Mg2AuScO4 in P-3m1 / HSEsol / net magnetization: 0.00 Bohr magnetons per atom
Sc2Tc3Si in P63/mmc / DFT (r2SCAN) / bulk modulus K: 184 GPa
Bi2O3 in I213 / DFT (r2SCAN) / net magnetization: 0.00 Bohr magnetons per atom
ScCoGa5 in P4/mmm, (112) surface, no spin / DFT (r2SCAN) / γ_surf: 1.24 J m⁻²
Al4Si2C5 in C2/c / DFT (r2SCAN) / crystallographic density D_x: 3.08 g/cm3 / atomization energy per atom: 5.84 eV atom⁻¹
Zn2Al in P4/nmm / DFT (r2SCAN) / net magnetization: 0.00 Bohr magnetons per atom
(0001) Tl2BaO2 surface in R-3m / r2SCAN+rVV10 / γ_surf: 0.20 J m⁻²
ScHf2Ge4VSe12 in C2, (11-1) surface / r2SCAN+rVV10 (remark: perhaps lowered by a distortion) / γ_surf: 0.35 J m⁻²
Mg3AsN in R-3c / hybrid DFT (HSE06) / calculated E_g: 2.28 eV
ZnRe3N6 in P6_3/mcm / DFT (r2SCAN) / formation enthalpy: -0.03 eV atom⁻¹
Sr5Nb2O10 in Pc, point defect O_{i} / r2SCAN+rVV10 / E_bind (single O interstitial): 0.81 eV / volume change on inserting one O atom: 2.3 Å3 / net spin moment change of the simulation cell after inserting one oxygen atom: 0.00 μ_B
SrCa(SO4)2 in P-1 / a hybrid's calculation of manganese's light (HSE06 ΔSCF on r2SCAN+U's structure, scaled to measurement) / luminescence energy of divalent manganese: 2.53 eV